DFT-PBEsol run on TiP-type ZrAs [P63/mmc] finished: phonon-limited resistivity at 300 K = 30.4 μΩ cm; vs observed: resistivity 393 μΩ cm (powder, 300 K, four-lead)
PET-OMAD-S (machine-learned potential) run on double perovskite cesium silver indium bromide [Fm3̄m, No. 225] finished: bulk modulus = 27 GPa
DFT (LDA) run on rosiaite (lead metaantimonate) finished: hole mass (harmonic mean over directions) = 0.674 m_e
PBEsol+D3(BJ) run on trigonal AlHSiSr [P3m1, No. 156], -2.25% equibiaxial strain in (0001) finished: volume = 17.2 Å³ per atom
PW91 run on tetragonal Al₃AsSb₂ [I4̄m2, No. 119] finished: hole mass (harmonic mean over directions) = 0.171 m_e
PW91 run on tetragonal MoNTi [I4₁md, No. 109] finished: density of states within about 0.2 eV of the Fermi level = 0.832 states/eV per atom
DFT-PBEsol run on cubic AgInNi₂ [Fm3̄m, No. 225] finished: lowest optical phonon at the zone centre (negative if imaginary) = 151.8 cm⁻¹
SevenNet-l3i5 (machine-learned potential) run on cubic AlMoTiW [F4̄3m, No. 216] finished: bulk modulus = 188 GPa
WC run on tetragonal AlBGa₂N₄ [P4̄2m, No. 111], +2.25% equibiaxial strain in (001) finished: calculated smallest direct gap = 2.777 eV
DFT-PBEsol run on cubic Be₂C (beryllium carbide) [Fm3̄m, No. 225], uniaxially strained by +1.6% along [111] finished: bulk modulus = 198 GPa
PBEsol+D3(BJ) run on rock-salt NaBr [Fm-3m], at 1 GPa finished: volume = 23.7 Å³ per atom; vs observed: NaBr (Fm-3m) at ambient pressure: volume 26.64 Å³/atom (diffraction)
GLLB-SC run on spinel MgO₄Rh₂ finished: electron effective mass = 0.76 electron masses